First-principles data

formula & space group & system & theory & remark & calculated VBM–CBM gap [eV] & experiment \\
\hline
α-elemental tin & - & (110) face, hydrogen-terminated film, 11.5 Å thick & DFT-LDA & - & 0.59 & bulk Sn (Fd-3m): band gap = 0 eV (at an unstated temperature) \\
alpha-TiO & C2/m & - & WC & - & 0.00 & - \\
silicon(IV) oxide (SiO₂) & - & (110)-oriented film, t ≈ 11 Å, outermost O atoms replaced with Se & hybrid DFT (HSE06) & - & 3.71 & - \\
AlAuSe₂ & Pmn2₁ & two-dimensional structure, 2-layer slab & HSE06@PBE & - & 1.21 & - \\
PtPdGeSi & Pmn2₁ & (100) face, film thickness 3.6 Å & DFT (PBE) & - & 0.00 & - \\
SiSn & Pmm2 & (100) surface, 6.4 Å film, hydrogen-capped & DFT (PBE) & - & 1.33 & - \\
rocksalt cadmium(II) selenide & - & (001) face, film thickness 17.0 Å & AM05 & - & 0.00 & bulk CdSe (wurtzite, P63mc): band gap = 1.75 eV (298 K) \\
KNaF2 & R-3m & (11-20) surface, 7.0 Å film & HSE06@PBE & - & 6.83 & - \\
wurtzite ZnO & P63mc & - & DFT (r2SCAN) & - & 1.23 & band gap = 3.37 eV (powder, 10 K, photoluminescence) \\
ordered Mg₀.₂₅Zn₀.₇₅O & Cm & (010) face, film thickness 6.5 Å & PBE0@PBE & doubtful: differences from other cells or methods may come from unequal k-meshes, smearings or other settings & 4.33 & Mg0.25Zn0.75O (alloy, P63mc): band gap = 3.83 eV (film, optical absorption) \\
TiTaCo2Si2 & Pmn21 & (100) surface, 7.3 Å film & rSCAN & - & 0.00 & - \\
ordered In₂Sn₀.₅Ge₀.₅SiO₇ & Cm & - & PBE0@PBE & - & 4.70 & - \\